Simulation summary

Q: What does HSE06 give for Cs2Y2CaMgSe6 [Amm2]?
A: The theoretical lowest direct band-gap energy E_dir is 3.450 eV.

Task: estimate the HSE06 result for BSi2P [I-42d] (at 4 GPa).
Answer: theoretical lowest direct band-gap energy E_dir 0.875 eV

Task: estimate the GW (G0W0 from HSE06) result for β-TeO3.
Answer: theoretical lowest direct band-gap energy E_dir 3.866 eV

Task: estimate the r²SCAN+D3(BJ)-ATM result for ZnN6 [P21/c].
Answer: theoretical lowest direct band-gap energy E_dir 4.277 eV

Q: What does HSE06+D3(BJ) give for In2SeS [Cm]?
A: The theoretical lowest direct band-gap energy E_dir is 2.181 eV.

Task: estimate the PBEsol+D3 result for CdSiP2 chalcopyrite.
Answer: theoretical lowest direct band-gap energy E_dir 1.194 eV
Experimentally, it has a smallest direct gap of 2.71 eV (chalcopyrite, 90 K, thermoreflectance).

Q: What does DD-r²SCANH give for BaLaAuS3 [Cmcm] (in the BaLaAgS3 lattice)?
A: The theoretical lowest direct band-gap energy E_dir is 3.073 eV.

Task: estimate the HSE06 result for Al2SiS [I-42d].
Answer: theoretical lowest direct band-gap energy E_dir 2.177 eV

Task: estimate the RS-DDH result for K2NaPO4 [I-4] (in the K2NaSbO4 lattice).
Answer: theoretical lowest direct band-gap energy E_dir 7.280 eV

Q: What does B1WC give for MgZnO2 [Pmmn] (ε_biax = -0.75% in the (100) plane)?
A: The theoretical lowest direct band-gap energy E_dir is 4.597 eV.
In the lab, MgZnO2 (alloy, P63mc) shows a band gap of 4.5 eV (film).

Task: estimate the evGW0@PBEsol result for CaCd2ZnSe4 [R3m] (at 2 GPa).
Answer: theoretical lowest direct band-gap energy E_dir 1.852 eV

Task: estimate the PBEsol+D3 result for GaAl2P2As [Imm2].
Answer: theoretical lowest direct band-gap energy E_dir 1.568 eV

Q: What does PBE0 give for Ca2Zn3O5 [R3m]?
A: The theoretical lowest direct band-gap energy E_dir is 3.596 eV.

Task: estimate the LDA result for CaGa2S2Se2 [Cccm].
Answer: theoretical lowest direct band-gap energy E_dir 2.130 eV

Q: What does optB88-vdW give for Pb3SnTe4 [R-3m]?
A: The theoretical lowest direct band-gap energy E_dir is 0.651 eV.

Task: estimate the HSE06 result for MgHg3Te4 [P-4m2].
Answer: theoretical lowest direct band-gap energy E_dir 0.595 eV

Q: What does PBEsol give for YGaCO [R-3m] (uniaxial [1-100] strain of -1.5%)?
A: The theoretical lowest direct band-gap energy E_dir is 1.621 eV.

Q: What does TASK give for BaTaNbO6 [Cm] (uniaxial [001] strain of +1.5%)?
A: The theoretical lowest direct band-gap energy E_dir is 4.673 eV.

Task: estimate the HSE12+SOC result for Cd3Zn2Se2Te3 [Imm2] (ε_biax = +2% in the (010) plane).
Answer: theoretical lowest direct band-gap energy E_dir 1.366 eV, E_strained − E_unstrained 6.062 meV atom⁻¹ and average in-plane normal stress (+ tensile, − compressive) 1.610 GPa

Task: estimate the HSE06+D3(BJ) result for 2H-WS2 [P63/mmc] (at 4 GPa).
Answer: theoretical lowest direct band-gap energy E_dir 2.330 eV
In the lab, WS2 (P63/mmc) at ambient pressure shows a smallest direct gap of 2.0 eV (300 K, A exciton transition energy, exciton binding not added).

Q: What does r²SCAN+D3(BJ) give for YSi2TaSe8 [I-4m2]?
A: The theoretical lowest direct band-gap energy E_dir is 0.806 eV.

Task: estimate the TPSS result for Cs2LiScCl6 [Fm-3m] (under 1 GPa).
Answer: theoretical lowest direct band-gap energy E_dir 3.982 eV

Q: What does HSE06 give for Pb2ZnSSe2 [P-3m1]?
A: The theoretical lowest direct band-gap energy E_dir is 0.791 eV.

Q: What does DD-RSH-CAM give for ZnSnP2 [P-4m2] (under 8 GPa)?
A: The theoretical lowest direct band-gap energy E_dir is 1.661 eV.
In experiments on ZnSnP2 (I-42d) at ambient pressure, the band gap is 1.68 eV.

Task: estimate the HSE06 result for BeHgCdTe3 [Imm2] (in the BeHgZnTe3 lattice).
Answer: theoretical lowest direct band-gap energy E_dir 1.627 eV

Q: What does SCAN+rVV10 give for Mg3ZnO4 [Pmmm] (at 12 GPa)?
A: The theoretical lowest direct band-gap energy E_dir is 4.787 eV.

Q: What does r²SCAN0 give for SiGe9 [I-4m2] (uniaxial [110] strain of -0.8%)?
A: The theoretical lowest direct band-gap energy E_dir is 1.702 eV, the E_strained − E_unstrained is 0.506 meV atom⁻¹ and the uniaxial stress (+ tensile, − compressive) is -0.931 GPa.

Task: estimate the HSE06 result for MgPb3Sn2Se6 [P3m1] (+3.6% shear strain between [11-20] and [1-100]) (remark: doubtful: the cell's symmetry or starting geometry may have kept it from a lower structure).
Answer: theoretical lowest direct band-gap energy E_dir 0.368 eV

Q: What does r²SCAN give for Cd4S3Se [I4/mmm] (+2% uniaxial strain along [100], other dimensions held)?
A: The theoretical lowest direct band-gap energy E_dir is 1.163 eV.

Task: estimate the HSE06 result for Cd2Hg2SSe3 [P3m1].
Answer: theoretical lowest direct band-gap energy E_dir 0.601 eV

Task: estimate the rVV10 result for MgAu2F8 [C2/m] (ε_biax = -1.5% in the (001) plane).
Answer: theoretical lowest direct band-gap energy E_dir 1.582 eV

Q: What does HSE06+D3(BJ) give for In2Ga2Se3Te [R3m]?
A: The theoretical lowest direct band-gap energy E_dir is 1.146 eV and the directional harmonic mean hole mass ⟨1/mh*⟩⁻¹ is 0.247 m0.